DFT results

crystal  space group  system  theory  remark  result  experiment
orthorhombic sodium yttrium iridium oxide NaYIrO4  No. 38  -  DFT (r2SCAN)  the magnetic order is undecided  magnetization M 0.0 μB/atom  -
orthorhombic intermetallic YPd2Ga  No. 62  -  DFT (r2SCAN)  -  ΔH_f -0.9 eV/atom  -
monoclinic Cd(C4H3O2N2)Cl·H2O  No. 14  -  r2SCAN+rVV10  -  theoretical density 2.68 g/cm3; decomposition energy ΔE_d (compound minus competing phases) 126 meV atom⁻¹; cohesive energy 4.62 eV/atom  -
ScFe10Si2  Immm  -  DFT (r2SCAN)  -  mean atomic volume 12 Å³/atom  -
monoclinic intermetallic Ta5Mo11  No. 6  -  DFT (r2SCAN)  -  incompressibility 252 GPa  -
orthorhombic Zr3CAs  No. 63  (010) face  DFT (r2SCAN)  -  specific surface energy 1.6 J/m2  -
monoclinic silver chromium fluoride AgCrF4  No. 14  -  hybrid DFT (HSE06)  -  mean atomic volume 14 Å³/atom  -
orthorhombic molybdenum cobalt boride Mo3CoB3  No. 63  face: (0 1 0), rich: Mo  DFT (r2SCAN)  -  minimum surface energy among (010) terminations at the Mo-rich end of the chemical potential range 3.28 J/m2; Φ of the (010) surface (lowest-energy termination, Mo-rich limit) 4.44 eV  -
La3PtSn  Pnma  -  DFT (r2SCAN)  -  incompressibility 50 GPa  -
tetragonal Ag2InBS4  No. 82  -  r2SCAN+rVV10  -  calculated minimum direct band gap 1.73 eV  -
monoclinic molybdenum nickel arsenide Mo2NiAs  No. 12  -  DFT (r2SCAN)  -  shear modulus 82 GPa; Young's modulus (Y) 219 GPa  -
TlSmW2O8  C2/c  -  hybrid DFT (HSE06)  -  mean atomic volume 14 Å³/atom  volume 13.82 Å³/atom (diffraction)